Simulation summary

Mg₂CaBN₃ in P6₃/mmc was studied in HSE06 hybrid DFT, where its computed energy band gap equals 0.85 eV.
Within DFT-LDA, LiAgMoO4 in I-4 is found to have a min. optical phonon freq. at Γ (imag. as negative) of 71.37 cm-1.
Y₄AgAl₃ in Pmmm was studied in TPSS, where its ΔE_f equals -0.40 eV per atom.
MgCd₂S₃ in P3m1 ((0001) biaxial strain, ε = -1%) was studied in r2SCAN+D3(BJ)-ATM, where its mean electronic dielectric constant ε_∞ equals 4.802 and its isotropically averaged refractive index n(λ → ∞) equals 2.191.
Mg₅PdIn in P4/mmm was studied in DFT (PBEsol) (remark: without LO-TO splitting), where its highest phonon wavenumber at q = 0 (without LO–TO splitting) equals 269 cm-1.
Within optB88-vdW, Ti4NbS5Se5 in P3m1 (remark: doubtful: it includes the strain energy of another functional's geometry) is found to have a ΔE_f of -1.27 eV per atom.
orthorhombic SiS2 in Ibam (-1.5% uniaxial strain along [100], other dimensions held) was studied in PET-OMat-S+D3(BJ) (machine-learned potential), where its strain energy equals 0.506 meV/atom and its longitudinal stress in uniaxial tension (+) or compression (−) equals -0.397 GPa.
Mg2HgZn5S8 in P3m1 was studied in PET-OMat-S+D3(BJ) (machine-learned potential), where its volume per atom equals 20.9 Å³ per atom.
Na₂PbSnCl₆ in R3 was studied in vdW-DF2, where its ΔE_f equals -1.67 eV per atom.
Within PET-OMAD-S (machine-learned potential), Cd3Hg3Se2TeS3 in Cm is found to have a ΔE_f of -0.35 eV per atom.
Within BEEF-vdW, RbCd4P2As in R-3m (+1.5% biaxial strain in the (0001) plane) is found to have a min. optical phonon freq. at Γ (imag. as negative) of 34.32 cm-1.
Within DFT (PBEsol), Ag₂ZnSiO₄ in Pc (+1% [001] uniaxial strain, lateral dimensions fixed) is found to have a min. optical phonon freq. at Γ (imag. as negative) of 40.53 cm-1.
Within HISS+SOC, Cu₃Ni₃Sn₂ in Fmmm ((100) biaxial strain, ε = -1.5%) is found to have an electronic DOS in a window of about ±0.2 eV centered on the Fermi energy of 0.326 states/eV per atom, a strain energy of 1.311 meV/atom and an average of the two in-plane principal stresses (tension taken as positive) of -0.989 GPa.
Ca2AgSi in Fm-3m was studied in WC (remark: without LO-TO splitting), where its highest phonon wavenumber at q = 0 (without LO–TO splitting) equals 222 cm-1.
Within HSE06 hybrid DFT, o-HfO₂ in Pca2₁ (-3% uniaxial strain parallel to [010]) is found to have a computed energy band gap of 6.03 eV. In the lab, unstrained HfO2 (monoclinic, P21/c) shows a band gap of 5.7 eV.
CaAg2Se2 in P-3m1 was studied in DFT-LDA, where its volume per atom equals 21.4 Å³ per atom.
Within PBEsol+SOC, NaBaSb in P4/nmm (keeping the NaBaAs lattice) is found to have a computed energy band gap of 0.00 eV.
Within r2SCAN meta-GGA, Ag4S3O3 in P1 is found to have a lattice constant a of 4.194 Å, a b lattice parameter of 5.941 Å, a unit cell dimension c of 7.326 Å, a crystallographic density D_x of 5.697 g cm⁻³, a mean distance to the closest neighbouring atom of 2.115 Å and a shortest O nearest-neighbour distance of 1.991 Å.
Within DFT (PBEsol), TiRh3In2 in P4/mmm is found to have an elastic stiffness constant C33 of 211.4 GPa, an elastic stiffness constant C44 of 83.30 GPa, a direction-averaged Drude plasma frequency of 3.691 eV, a bare in-plane plasma frequency ω_p,ab of 2.913 eV, a Drude plasma energy ħω_p along the c axis of 4.888 eV and a product of resistivity and electron mean free path, averaged over directions of 17.00 10⁻¹⁶ Ω m².
wurtzite BeS in P63mc (at 16 GPa) was studied in PBEsol on HSE06 bands with spin–orbit coupling, where its μ_p at 300 K (isotropic average) equals 347.3 cm² V⁻¹ s⁻¹, its 300 K ab-plane hole mobility μ_h equals 398.6 cm² V⁻¹ s⁻¹ and its μ_h,c (300 K) equals 244.9 cm² V⁻¹ s⁻¹.
Within SOGGA, YSi₂ in P6/mmm (-0.8% uniaxial strain parallel to [0001]) is found to have a volume per atom of 18.3 Å³ per atom. When unstrained YSi2 (P6/mmm) is measured, the volume is 17.71 Å³/atom (diffraction).
Within PET-OMAD-S (machine-learned potential), MgZnSe₂ in P3m1 is found to have a Debye temperature from elastic constants of 238.4 K.
BAl₃P₃As in Pmm2 was studied in BEEF-vdW, where its harmonic mean of the directional hole effective masses equals 0.326 m₀.
Ga₃AlP₂Sb₂ in R3m (+2.4% uniaxial strain parallel to [112̄0]) was studied in CAM-B3LYP+SOC, where its strain energy equals 5.260 meV/atom and its longitudinal stress in uniaxial tension (+) or compression (−) equals 2.791 GPa.
Within r2SCAN meta-GGA, CdPb₂Zn₂Se₅ in R3m (remark: without LO-TO splitting) is found to have a highest phonon wavenumber at q = 0 (without LO–TO splitting) of 205 cm-1.
HfRuRhIn in F4̄3m was studied in HSE06 hybrid DFT, where its ΔE_f equals -0.90 eV per atom.
Within PET-OMat-S+D3(BJ) (machine-learned potential), Al₃GaSe₈ in P1 is found to have a ΔE_f of -0.54 eV per atom.
Within HSE06 hybrid DFT, Hf₂BTe in R3̄m is found to have a ΔE_f of -0.82 eV per atom.
RbScTe2 in P-3m1 was studied in DFT (PBEsol) (remark: doubtful), where its mean electronic dielectric constant ε_∞ equals 8.473 and its isotropically averaged refractive index n(λ → ∞) equals 2.911.
InGa₅BAs₇ in R3m (-1.5% uniaxial strain parallel to [0001]) was studied in DFT (PBEsol), where its strain energy equals 2.218 meV/atom and its longitudinal stress in uniaxial tension (+) or compression (−) equals -2.136 GPa.
Cu₂ZnGeTe₄ in I4̄2m (+0.75% uniaxial strain parallel to [100]) was studied in DFT (PBEsol), where its strain energy equals 0.210 meV/atom and its longitudinal stress in uniaxial tension (+) or compression (−) equals 0.341 GPa.
LuZn₃InO₆ in R3m was studied in r2SCAN meta-GGA, where its crystallographic density D_x equals 6.762 g cm⁻³, its mean distance to the closest neighbouring atom equals 2.003 Å, its lattice constant a equals 3.435 Å, its unit cell dimension c equals 41.95 Å and its ⟨d⟩ from the Lu site to its 5 NNs equals 2.088 Å.